Computed values

With HSE06@PBE, we obtain for MgO(110) [Fm-3m, cubic] (t_film = 6.0 Å) an electron affinity χ of 2.45 eV. Measurements on MgO (Fm-3m) find an electron affinity of 0.85 eV.
With r2SCAN, we obtain for Ca3H2I4(100) [I4/mmm, tetragonal] (t_film = 17.9 Å) an ionization potential (IP) of 6.51 eV.
With PBEsol, we obtain for cubic Mg2Sn(111) (t_film = 7.9 Å) an electron affinity χ of 3.16 eV.
Calculations on Sc2AlGaN4 [Cm, monoclinic] with PBE yield a calculated density of 4.830 g/cm³, an average nearest-neighbor distance of 2.122 angstrom, a unit-cell parameter a of 10.22 angstrom, a lattice parameter b of 3.084 angstrom, a c of 5.360 angstrom and a ∠(a, c) of the conventional cell of 99.18 deg.
With PBEsol, we obtain for FeCu [P4/mmm, tetragonal] a total magnetic moment per atom of 1.27 μB per atom. Experiment gives FeCu (alloy, Fm-3m) a saturation moment per atom of 1.162 μB (0 K, saturation magnetization).
Calculations on PdNb2S6 [C2/m, monoclinic] with PBE+D3(BJ) yield a unit-cell parameter a of 11.55 angstrom, a lattice parameter b of 3.232 angstrom, a c of 9.799 angstrom, a calculated density of 4.846 g/cm³, an average nearest-neighbor distance of 2.398 angstrom and a ∠(a, c) of the conventional cell of 114.8 deg.
With MACE-MPA-0 (machine-learned potential), we obtain for TiSeTe [R3m, rhombohedral] (remark: doubtful: it includes the strain energy of another functional's geometry) a formation enthalpy of -0.84 eV atom⁻¹.
With r2SCAN, we obtain for a neutral Cd vacancy defect (site 2 of 2) in CdZn3O4 [P3m1, trigonal] (supercell size: 48 atoms) an average outward relaxation of the first-neighbor shell around the defect of 0.029 angstrom and a maximum atomic displacement in the host lattice of 0.194 angstrom.
Calculations on a neutral Mn vacancy (next to 4 Mn and 4 Ru) in inverse Heusler Mn2RuSi [F-43m] (32-atom cell) with PBE (remark: doubtful: the cells may be in different spin or electronic states, so their differences needn't come from the stated change) yield a DOS within ~0.4 eV of E_F of 0.666 states/eV per atom, a spin polarisation of the electronic states near the Fermi level of 26.66 %, a net spin magnetisation per cell of 18.7 μB and a maximum spin magnetic moment on a single atom of 2.609 μB.
Calculations on ε-Ag3Sn(100) [Pmmn, orthorhombic] (t_film = 4.8 Å) with LDA yield a DOS within ~0.2 eV of E_F of 0.452 states/eV per atom.
Calculations on a two-dimensional (2D) nanosheet of NiBr2 with PBEsol yield an electron affinity χ of 5.13 eV.
With r2SCAN, we obtain for the (10-10) surface of CoNiSi4 [R-3m] (6.5 Å film) a DOS within ~0.2 eV of E_F of 0.463 states/eV per atom.
With PBE+D3(BJ), we obtain for a sheet of InTe [P-6m2] (2 layers) (remark: doubtful) an electron effective mass of 0.12 m₀.
Calculations on AgAl(11-20) [R-3m, rhombohedral] (t_film = 4.4 Å) with PBE yield a surface formation energy of 0.97 J/m².
With PBE, we obtain for B6P [R-3m] a unit-cell parameter a of 5.993 angstrom and a c of 11.85 angstrom. In the lab, it shows a = 5.99, c = 11.84 Å (rhombohedral).
Calculations on Al2Ga6Te3Se3S2 [Pm] with r2SCAN (remark: doubtful: it includes the strain energy of another functional's geometry) yield an energy of mixing ΔE_mix (reference states: Ga8Te3Se3S2 and Al8Te3Se3S2, both in space group Pm) of 1.721 meV/atom.
Calculations on Ga2AlP3(100) [I-4m2, tetragonal] (t_film = 3.9 Å) with PBEsol yield a surface formation energy of 0.74 J/m².
Calculations on TiAs2 [Pnnm] with LDA yield a DOS within ~0.4 eV of E_F of 0.291 states/eV per atom.
Calculations on B2AlAsSb2 [P3m1, trigonal] with SevenNet-l3i5 (machine-learned potential) yield a formation enthalpy of 0.13 eV atom⁻¹.
Calculations on a two-dimensional (2D) nanosheet of As4S3Se3 [Cm, monoclinic] (2-layer) with MACE-MPA-0+D3(BJ) (machine-learned potential) yield a cleaving energy of 0.33 J/m².
With PBE+D3(BJ), we obtain for a two-dimensional (2D) nanosheet of InGaS2 [R3m, rhombohedral] (2-layer) a cleaving energy of 0.30 J/m².
With r2SCAN, we obtain for a two-dimensional (2D) nanosheet of PtS2 an electron affinity χ of 4.60 eV.
With PBEsol, we obtain for Co substituting for Fe in Heusler MnFe2Al [Fm-3m] (1 in 16) (remark: not the ground state) a unit-cell parameter a of 5.602 angstrom, an average bond length at the dopant site (8 nearest neighbors) of 2.428 angstrom and an atomic volume change ΔΩ/Ω_0 of 0.101 %.
With r2SCAN, we obtain for the (110) surface of rock-salt CaSe [Fm-3m] (8.3 Å film) an ionization potential (IP) of 4.66 eV.
With PBE, we obtain for YScAl2N4 [Cmmm, orthorhombic] (remark: doubtful) an orientationally averaged electronic relative permittivity ε_r,∞ of 9.412 and a static refractive index n(0) averaged over directions of 3.068.
With r2SCAN, we obtain for In2AsSb(11-20) [P3m1, trigonal] (t_film = 6.7 Å) an average nearest-neighbor distance of 2.681 angstrom, a film thickness measured between the outermost atomic centers of 5.180 angstrom and a shortest interatomic distance d_min of 2.606 angstrom.
Calculations on Cs2SiF6(110) [Fm-3m, cubic] (t_film = 6.3 Å) with PBEsol yield an average nearest-neighbor distance of 2.011 angstrom, a film thickness measured between the outermost atomic centers of 5.326 angstrom and a shortest interatomic distance d_min of 1.699 angstrom.
Calculations on MnNiSeTe [P3m1] with PET-OMat-S (machine-learned potential) yield a modulus of rigidity (Hill average) of 18.40 GPa, a Young's modulus (Voigt–Reuss–Hill average) of 51.13 GPa, a C11 of 101.5 GPa, a C12 of 61.58 GPa, a C13 of 64.53 GPa and a C33 of 113.0 GPa.
With PBE+D4, we obtain for a two-dimensional (2D) nanosheet of tetragonal AgI [P4/nmm, tetragonal] (1 monolayer) an ionization potential (IP) of 5.61 eV.
Calculations on Sn2Ge3 [C2/m, monoclinic] with vdW-DF-C09 (remark: doubtful: it includes the strain energy of another functional's geometry) yield a formation enthalpy of 0.03 eV atom⁻¹.
With r2SCAN, we obtain for a neutral Ag vacancy in AgY [Pm-3m] (32-atom cell) a DOS within ~0.4 eV of E_F of 0.734 states/eV per atom.
With PBE, we obtain for TiVSi4 [Pm, monoclinic] a unit-cell parameter a of 3.483 angstrom, a lattice parameter b of 3.570 angstrom, a c of 6.848 angstrom, a calculated density of 4.258 g/cm³, an average nearest-neighbor distance of 2.484 angstrom and a mean Ti–neighbor distance (10 nearest neighbors) of 2.647 angstrom.